Calculated properties

Compound & Symmetry & Method & Result & measured \\
\hline
lacunar spinel GaV$_4$Se$_8$ & F$\bar{4}$3m & DFT-r2SCAN & magnetic polarization J 0.22 T; Fermi-level spin polarization -74 % & GaV4Se8 (rhombohedral distorted lacunar spinel, R3m): saturation moment per atom = 0.06538 μB (1.8 K, SQUID magnetometry) \\
ScIr$_2$Al$_2$ & P4/mbm & DFT-r2SCAN & magnetic polarization J 0.044 T; Fermi-level spin polarization 16 % & - \\
CuZnMo$_2$O$_8$ & P1 & DFT-r2SCAN & magnetic polarization J 0.068 T & - \\
MgMn$_4$O$_8$ & Pc & r²SCAN+U & magnetic polarization J 0.24 T & - \\
Zn$_3$Cr$_3$O$_8$ & R$\bar{3}$m & r²SCAN+U & magnetic polarization J 0.64 T; Fermi-level spin polarization 100 % & - \\
Eu$_3$Lu$_2$Sb$_3$O$_{14}$ & R$\bar{3}$m & DFT-r2SCAN & magnetic polarization J 0.78 T; Fermi-level spin polarization 97 % & - \\
LiAm2O3 & Immm & DFT-r2SCAN & magnetic polarization J 1.89 T; Fermi-level spin polarization 100 % & - \\
HgCr$_2$S$_4$ & Fd$\bar{3}$m & DFT-r2SCAN & magnetic polarization J 0.51 T & saturation moment per atom = 0.757 μB (spinel, 4 K) \\
Sc2CuAl & Amm2 & DFT-r2SCAN & magnetic polarization J 0.083 T; Fermi-level spin polarization 26 % & - \\
Cu$_2$MgAlSe$_4$ & I$\bar{4}$2m & DFT-r2SCAN & magnetic polarization J 0.037 T; Fermi-level spin polarization -30 % & - \\
Rb3Pd2O4 & Cmcm & DFT-r2SCAN & magnetic polarization J 0.067 T; Fermi-level spin polarization -100 % & - \\
Ti$_2$Fe$_2$Ir$_2$ZnAl & P$\bar{4}$m2 & DFT-r2SCAN & magnetic polarization J 0.14 T; Fermi-level spin polarization 7 % & - \\
VW$_3$(PO$_4$)$_6$ & P1 & r²SCAN+U & magnetic polarization J 0.12 T & - \\
La$_5$W$_2$O$_{12}$ & C2/m & r²SCAN+U & magnetic polarization J 0.040 T & - \\
Fe$_3$Ni & I4/mmm & DFT-r2SCAN & magnetic polarization J 2.30 T; Fermi-level spin polarization -49 % & - \\
Ba6AgIn2N & P21/c & DFT-r2SCAN & magnetic polarization J 0.057 T; Fermi-level spin polarization -95 % & - \\